Task: estimate the r2SCAN+rVV10 result for SrCu2SiSe4 (I-42m, tetragonal).
Answer: volume 22.5 Å³ per atom

Q: What does r2SCAN give for LiSc2NbO6 (R3, rhombohedral) (biaxially strained by +1.5% in the (0001) plane)?
A: The volume is 11.8 Å³ per atom.

Task: estimate the r2SCAN+rVV10 result for ordered Sc0.875Ga0.125N (Cmmm, orthorhombic).
Answer: volume 11.1 Å³ per atom

Q: What does HISS+SOC give for Pt2MgGa (P4/mmm, tetragonal)?
A: The volume is 15.0 Å³ per atom.

Task: estimate the r2SCAN result for L12 VNi3.
Answer: volume 11.0 Å³ per atom
In experiments on VNi3 (I4/mmm), the volume is 11.14 Å³/atom (diffraction).

Task: estimate the HSE06 result for hcp gold (P63/mmc, hexagonal) (uniaxial strain ε = -1% along [11-20]).
Answer: volume 17.7 Å³ per atom
In experiments on unstrained Au (P63/mmc), the volume is 17.77 Å³/atom (diffraction).

Task: estimate the PET-OMAD-S (machine-learned potential) result for NaAlSi (P-6m2, hexagonal).
Answer: volume 23.3 Å³ per atom
In experiments on NaAlSi (P4/nmm), the volume is 21.03 Å³/atom (diffraction).

Task: estimate the PBEsol result for BaIrPdO6 (P312, trigonal) (biaxially strained by -1.6% in the (0001) plane).
Answer: volume 14.7 Å³ per atom

Q: What does rMS-RPBEl give for ordered Mn3Al0.5Ga0.5N (Fm-3m, cubic)?
A: The volume is 12.1 Å³ per atom.

Task: estimate the MACE-MPA-0 (machine-learned potential) result for HfV4 (C2/m) (remark: doubtful: it relaxed to a cell whose proportions differ from the given one's by over 8%).
Answer: volume 15.4 Å³ per atom

Q: What does r2SCAN+D4 give for K3ClBr2 (P-3m1, trigonal) (at 1.5 GPa)?
A: The volume is 31.6 Å³ per atom.

Task: estimate the r2SCAN result for TiNb2Sn (P42/mmc, tetragonal).
Answer: volume 18.4 Å³ per atom